Computed values

Ba₂ZnO₂Cl₂ in C2/m, monoclinic / HSEsol (remark: without LO-TO splitting) / highest-frequency Γ mode without LO–TO splitting 721 cm-1
ThTiO₄ in I4₁/amd, tetragonal / r²SCAN / r2SCAN Boltzmann-transport lattice thermal conductivity κl along the best-conducting direction at room temperature 10.27 W/mK
Y₂FeCo₂ in Immm, orthorhombic / r²SCAN / atomic volume 18.1 Å^3/atom
cubic CaZrF6 in Fm-3m / r²SCAN / atomic volume 19.4 Å^3/atom
Mo₂Be(101) surface in I4/mcm, tetragonal / r²SCAN / electron work function 4.33 eV
CuIn2Se3I in Cm, temperature: 300, mass of: I, mass: 19.0 / Boltzmann equation in the hybrid HSE06, with I's mass set to 19 / κC/(κP + κC) at room temperature (phonon BTE, HSE06, mass substitution on one element) 2.50 % / HSE06-BTE ratio of four-phonon to total scattering for heat-conducting modes at room temperature, with the mass of one atomic species altered 14.7 % / phonon mean free path at 50% cumulative lattice thermal conductivity at room temperature (BTE, HSE06, one element's mass changed) 62.5 nm / HSE06 phonon BTE thermal conductivity in the a direction at room temperature with a modified mass for one atomic species 2.64 W/mK / κL along b at room temperature (BTE, HSE06, one element's mass modified) 4.77 W/mK / HSE06 phonon thermal conductivity in the c direction at room temperature from the Boltzmann transport equation with the mass of one atomic species changed 2.41 W/mK
Li₂CuSn in Fm3̄m, cubic / r²SCAN, from the Fermi surface / average plasma frequency ωp 7.51 eV
LaHo₃S₆(301̄) surface in P2₁/m, monoclinic / r²SCAN / surface energy per unit area 0.62 J/m²
AgZn₃GaS₅ in C222₁, orthorhombic / HSE06 / magnetic moment 0.00 Bohr magnetons per atom
AgZnInTe3 in Cm, temperature: 300 / Boltzmann equation in PET-MAD, on a structure that the potential relaxed and DFT didn't / average phonon thermal conductivity at room temperature from Boltzmann transport with an ML potential 2.93 W/mK / maximum directional lattice thermal conductivity κ_lat at room temperature (BTE with MLIP force constants) 3.03 W/mK / lattice contribution to the thermal conductivity at room temperature, minimized over direction (Boltzmann equation, ML interatomic potential) 2.79 W/mK / max/min LTC anisotropy at room temperature (MLIP-BTE) 1.09 / orientation-averaged phonon thermal conductivity at room temperature excluding phonon-isotope scattering (BTE with MLIP force constants) 2.95 W/mK / mean relative phonon linewidth at room temperature (BTE, machine-learning potential) 2.45 %
zinc gallium sulfide in P4̄2m, tetragonal / r²SCAN / atomic volume 20.7 Å^3/atom
Zr3TaN2 in Cmcm / r²SCAN / calculated bandgap energy 0.00 eV
TlUO2(HSeO3)(SeO3) in P21/c / HSE06 / calculated Eg (direct) 3.86 eV
MnZrO3 in R3c, temperature: 300, mass of: Zr, mass: 47.9 / Boltzmann equation in r²SCAN+U, with Zr's mass set to 47.9 / mean phonon Γ/ω at room temperature (r2SCAN+U BTE, atomic mass of one species altered) 2.50 % / coherence fraction κC/κL at room temperature (r2SCAN+U, BTE, one element's mass changed) 8.00 % / four-phonon scattering fraction for heat-carrying phonons at room temperature (BTE, r2SCAN+U, one element's mass changed) 8.0 % / mean free path above which phonons carry half of the heat at room temperature (Boltzmann transport equation, r²SCAN+U, altered mass for one element) 40.7 nm
LaPdP in P6₃/mmc, hexagonal / r²SCAN / percentage of the positive CTE contribution offset by negative-Grüneisen modes at room temperature (r2SCAN) 0.00 % / direction-averaged CLTE at room temperature (full QHA with r2SCAN) 11.1 ppm/K
Ti2InN in P63/mmc / isotropic Eliashberg theory in r²SCAN / isotropic Eliashberg Tc 1.0 K; vs experiment: superconducting temperature = 7.3 K (Cr2AlC type, polycrystal, resistivity)
BiIn2GaS6 in P21/m / r²SCAN+rVV10 / calculated bandgap energy 2.22 eV
Pb2MoO5 in C2/m / HSE06 / calculated bandgap energy 3.61 eV; vs experiment: band gap = 4.25 eV (single crystal, optical absorption edge)
Si₂Se in Cmcm, orthorhombic / r²SCAN+D4 / atomic volume 22.9 Å^3/atom
NiPdSi₂ in P2₁/m, monoclinic / r²SCAN / bulk modulus B 173 GPa
Cd₂Zn₂TeSe₃ in C2, monoclinic / HSE06, on the structure from r²SCAN / electronic contribution to the relative permittivity at the HSE06 level 6.44
Cd2Sn2Bi3P in C2 / Boltzmann equation in r²SCAN+rVV10 (remark: without scattering by electrons; metallic, and in good metals electrons carry most of the heat; the lattice part leaves out scattering by electrons, so may be too high) / r2SCAN+rVV10 anisotropy ratio (max/min) of the lattice thermal conductivity at room temperature 1.2 / smallest principal value of the lattice thermal conductivity tensor at room temperature from r²SCAN with van der Waals interactions 0.83 W/mK / isotropic average of the lattice thermal conductivity tensor at room temperature (Boltzmann transport, r2SCAN meta-GGA) 0.94 W/mK
In₅P₃Te₃ in Pmm2, orthorhombic / r²SCAN / crystallographic density Dx 5.21 g cm⁻³ / energy above the lowest-energy combination of other phases 20 meV per atom / atomization energy per atom 3.03 eV atom⁻¹ / DOS(EF) 0.01 per eV per atom
Fe₂SnS₄ in Pnma, orthorhombic / Boltzmann equation in r²SCAN (remark: without scattering by spins) / κL,max/κL,min at room temperature (r2SCAN, BTE) 1.52 / smallest eigenvalue of the κL tensor at room temperature (r2SCAN-BTE) 0.78 W/mK / isotropic average of the lattice thermal conductivity tensor at room temperature (Boltzmann transport, r2SCAN meta-GGA) 1.01 W/mK / mean phonon thermal conductivity κph at room temperature and 50 nm grain size calculated with the r2SCAN functional 0.8 W/mK